compound  symmetry  system  functional  remark  result  experimental value
LaGaN2  P3121  uniaxial strain ∥ [0001]: -2.4%  HSE  -  cell volume per atom 14.9 Å3/atom  -
Rb2GeBr2I2  I4/mmm  under biaxial strain of +1% in the (001) plane  r²SCAN  -  harmonic average of the effective mass of holes over crystal directions 0.203 m0; strain energy 0.977 meV/atom; mean in-plane normal stress in the tension-positive convention 0.420 GPa  -
Zr4TiVN6  Amm2  -  r²SCAN  -  formation energy per atom -1.72 eV per atom  -
Cu3AgO4  Fmmm  -  HSE  -  calculated band gap 0.00 eV  -
Cu2Cd2SSe3  Cmmm  -  r2SCAN-L  doubtful: it includes the strain energy of another functional's geometry  formation energy per atom -0.25 eV per atom  -
Zn7Cu  Fmmm  under biaxial strain of -3% in the (010) plane  r²SCAN  -  maximum first-shell bond length around zinc 2.767 Å; ε_⊥ (normal to the (010) plane) 3.076 %  -
Rh3Ni7  C2/m  under biaxial strain of -1% in the (100) plane  GGA-PBEsol  -  D(E) averaged from about 0.2 eV below to about 0.2 eV above E_F 1.706 states/eV per atom; spin polarisation in the vicinity of the Fermi level -32.40 %; largest atomic spin magnetic moment 0.614 μB; strain energy 3.388 meV/atom; mean in-plane normal stress in the tension-positive convention -4.472 GPa  -
TiTaMoCo  Imm2  -  r²SCAN  -  theoretical density 10.40 g/cm^3; mean nearest-neighbour distance 2.669 Å; a 3.158 Å; cell parameter along the b axis 4.337 Å; lattice parameter c 8.948 Å; mean Ta-site bond distance (CN = 14) 2.893 Å  -
silver(I) perrhenate (AgReO4)  I41cd  -  GGA-PBEsol  without LO-TO splitting  highest optical phonon frequency at Γ 958 cm⁻¹  AgReO4 (I41/a): highest zone-centre phonon 943 cm⁻¹ (powder, Raman)
LaAu6Si2  P4/mmm  under biaxial strain of -0.8% in the (001) plane  GGA-PBEsol  -  D(E) averaged from about 0.2 eV below to about 0.2 eV above E_F 0.340 states/eV per atom; strain energy 0.461 meV/atom; mean in-plane normal stress in the tension-positive convention -0.598 GPa  -
SrAg6As2  P4/mmm  12 GPa  DFT-LDA  -  calculated band gap 0.00 eV  -
Ca2Al3Ga5  Amm2  under biaxial strain of +1% in the (010) plane  DFT-LDA  -  D(E) averaged from about 0.2 eV below to about 0.2 eV above E_F 0.233 states/eV per atom  -
MoTeSe  Pmn21  -  PET-OMat-S (machine-learned potential)  -  bulk modulus 93 GPa  -
Rh3CuAl4  P4/mmm  -  GGA-PBEsol  -  cell volume per atom 13.1 Å3/atom  -
C5H5BO4  P21/c  under biaxial strain of -2.4% in the (001) plane  evGW0@r2SCAN  -  calculated band gap 5.39 eV  -
ScInO3  Pmn21  -  HSE  -  cell volume per atom 11.1 Å3/atom  -
NbFe2B4  Immm  -  SevenNet-0 (machine-learned potential)  -  modulus of rigidity (Hill average) 65.36 GPa; polycrystalline Young's modulus (Hill) 180.8 GPa; isotropic Poisson ratio (VRH) 0.383; polycrystalline longitudinal sound velocity 7.201 km s⁻¹; S-wave velocity of the polycrystalline material 3.131 km s⁻¹; θ_D from the mean sound velocity 509.6 K  -
Hg3MgS2Se2  Cmm2  -  HSE  -  calculated band gap 0.99 eV  -
C8H14O4  P1  0.5 GPa  PBEsol+D3  doubtful  electron effective mass m* 5.93 m0  -
Ir2PtNi  Pmm2  -  r²SCAN  -  D(E) averaged from about 0.2 eV below to about 0.2 eV above E_F 1.127 states/eV per atom; mean Fermi velocity ⟨v_F⟩ 3.336 10⁵ m/s; relative energy vs. the I-4m2 polymorph -2.55 meV/atom  -
Na2ZnTiTe4  I-4  -  MS2  -  calculated direct gap E_g,dir 1.455 eV  -
Mn2VS4  C2/m  -  GGA-PBEsol  -  magnetic moment per atom 0.74 μB per atom  -
SrSnF6  R-3  -  GGA-PBEsol  -  formation energy per atom -3.09 eV per atom  -
C5H6N2O5  P-1  -  r2SCAN+D3(BJ)-ATM  -  cell volume per atom 9.1 Å3/atom  volume 9.51 Å³/atom (298 K, diffraction)